Calculated properties

Formula, Symmetry, System, Functional, Calculated band gap [eV], experiment
ordered BiOBr₀.₅I₀.₅, P4mm, -, HSE06+D3(BJ), 2.34, "BiOBr0.5I0.5 (alloy, P4/nmm): band gap 1.81 eV (diffuse-reflectance absorption edge)"
PdAu2Sn4, R-3m, +1% uniaxial strain along [0001], optB88-vdW, 0.00, -
ScAgZnAl, F4̄3m, biaxially strained by +1% in the (001) plane, r²SCAN+rVV10, 0.00, -
half-Heusler TaIrGe, -, biaxially strained by +2.4% in the (110) plane, DD-PBE0, 1.13, "unstrained TaIrGe (cubic half-Heusler (LiAlSi-type), F-43m): band gap 1.64 eV (ceramic, 300 K, UV-vis diffuse reflectance)"
3R-niobium disulphide, -, "+0.75% shear, axes [112̄0] and [11̄00]", HSE06+D3(BJ), 0.00, "unstrained NbS2 (P63/mmc): band gap 0 eV (a metal, no gap)"
SiC2N4, Pn-3m, at 4 GPa, DFT-HSE06, 5.56, -
CsRbLi₄BiSb, Pmm2, -, evGW@r²SCAN, 1.63, -
Cd₂Pb₂ZnSe₅, R3m, constrained to the Cd₂Hg₂ZnSe₅ lattice, DFT-HSE06, 1.28, -